crystal	symmetry	system	theory	remark	result	expt.
Li₃NbS₂Se₂	Cmm2	+0.8% biaxial strain in the (100) plane	SCAN	-	conduction-band effective mass 1.78 m_e	-
WMnFeGa	P4₂22	at 15 GPa	LAK	-	D(E) averaged from about 0.4 eV below to about 0.4 eV above E_F 0.298 states/eV per atom	-
Fe₂Mn	C2/m	+3% uniaxial strain along [010], other dimensions held	hybrid DFT (HSE06)	-	magnetic moment 0.0 μB/atom	-
Fe₂Cu₄Al₅In₃	C2	-	DFT (r2SCAN)	-	D(E) averaged from about 0.4 eV below to about 0.4 eV above E_F 0.323 states/eV per atom; spin polarization near E_F -29.59 %; maximum local spin moment 1.714 Bohr magnetons	-
La₃TiSb₅	P6₃/mcm	-2% uniaxial strain along [11-20]	DFT (PBEsol)	doubtful	D(E) averaged from about 0.4 eV below to about 0.4 eV above E_F 0.450 states/eV per atom; E_strained − E_unstrained 3.017 meV/atom	-
TlI-type SnS	-	+1% biaxial strain in the (001) plane	GW (G₀W₀@r2SCAN)	-	computed bandgap energy 0.8 eV	unstrained SnS (orthorhombic, Pnma): band gap = 1.08 eV (single crystal, 300 K, indirect, optical absorption)
rock-salt CdS	Fm-3m	+1.2% biaxial strain in the (111) plane	DFT (LDA)	-	mean atomic volume 19 A^3/atom	unstrained CdS (F-43m): volume = 24.81 Å³/atom (diffraction)
YSn₃N₄	P6₃/mmc	-	BEEF-vdW	-	D(E) averaged from about 0.4 eV below to about 0.4 eV above E_F 0.108 states/eV per atom	-
CsCl-type PbTe	-	at 1.5 GPa	DFT (PBEsol)	-	D(E) averaged from about 0.2 eV below to about 0.2 eV above E_F 0.633 states/eV per atom; Fermi velocity averaged over the Fermi surface 7.040 10⁵ m/s	-
Cs6RbKAu4P4	Cm	-	hybrid DFT (HSE06)	doubtful: it includes the strain energy of another functional's geometry	heat of formation -0.5 eV per atom	-
Pb₂CSn	Ama2	+0.5% biaxial strain in the (001) plane	DFT (r2SCAN)	-	a 3.701 Å; lattice constant b 10.75 Å; unit-cell edge length c 10.64 Å; mass per unit volume 8.557 g cm⁻³; mean distance to the closest neighbouring atom 2.225 Å; shortest Sn–neighbor distance in the first coordination shell 2.142 Å	-
Zr₂V₃Mo₂	R-3m	-	hybrid DFT (HSE06)	doubtful: this method may have relaxed the cell to another structure than the given one	D(E) averaged from about 0.2 eV below to about 0.2 eV above E_F 0.961 states/eV per atom	-